Simulation summary

hexagonal KO (P-62m) / RPBE / calculated electronic band gap 2.54 eV
Ga2O3 (Pbcn), +2.4% biaxial strain in the (001) plane / PBEsol / CBM effective mass 0.19 m0 [lab value: unstrained Ga2O3 (β, C2/m): electron mass 0.28 m_e (single crystal, approximate)]
hexagonal SnSbF (P-6m2), under 8 GPa / PBE+D3(BJ) / lattice constant a 4.412 angstrom / lattice parameter c 3.308 angstrom / volumetric mass density 7.727 g cm⁻³ / mean nearest-neighbour distance 2.710 angstrom / minimum first-shell coordination distance d_min of F 2.547 angstrom / maximum first-shell F–neighbour separation r_max 2.547 angstrom
TiTaMo4 (Amm2), +1.6% uniaxial strain along [001] / r2SCAN / electronic DOS in a window of about ±0.2 eV centered on the Fermi energy 0.635 states/eV per atom
orthorhombic TiNb2CN2 (Imm2), under uniaxial strain of +2.25% in the [001] direction / LAK / electronic DOS in a window of about ±0.2 eV centered on the Fermi energy 0.317 states/eV per atom
monoclinic CoNi3Ge2Si2 (Pm), (001) plane strained biaxially by +2.4% / PBEsol / volume 12.6 Å3/atom
orthorhombic Mn2AlBi (Pmn21) / PBE / net magnetic moment μ 1.43 μB/atom
GaSe, two-dimensional crystal, biaxially strained in plane by -1.2% / PBEsol / lowest optical phonon frequency at Γ (imaginary shown as negative) 53.95 cm^-1
trigonal NbAl5 (P-3m1) / r2SCAN / volume 16.6 Å3/atom
trigonal Cu2CdSnO4 (P-3m1) / PBEsol / volume 14.5 Å3/atom
trigonal LaYS3 (P3m1), ε = +1% along [11-20], all other strain components zero / PBEsol / lowest optical phonon frequency at Γ (imaginary shown as negative) 82.23 cm^-1
SnGe3 (P63mc), +3% uniaxial strain along [0001], other dimensions held / LDA / electronic DOS in a window of about ±0.2 eV centered on the Fermi energy 0.086 states/eV per atom / strain energy 8.846 meV per atom / uniaxial normal stress (compression negative) 3.637 GPa
trigonal ordered ZnSe0.5Te0.5 (P3m1) / Stillinger-Weber (force field) / G_VRH 32.70 GPa / Hill-averaged Young's modulus 86.08 GPa / stiffness matrix element C11 132.2 GPa / stiffness matrix element C12 63.21 GPa / stiffness matrix element C13 49.13 GPa / stiffness matrix element C33 118.7 GPa
6H-SiC, initially P63mc, polymorph 1 / PBE (remark: doubtful: it includes the strain energy of another functional's geometry) / energy per atom referenced to the P3m1 structure -0.28 meV per atom
3C-GaP, under uniaxial strain of +1% in the [110] direction / LDA / volume 20.0 Å3/atom [lab value: unstrained GaP (F-43m): volume 20.24 Å³/atom (diffraction)]
rhombohedral ordered W0.5Mo0.5 (R-3m), under 3 GPa / PBEsol / volume 15.8 Å3/atom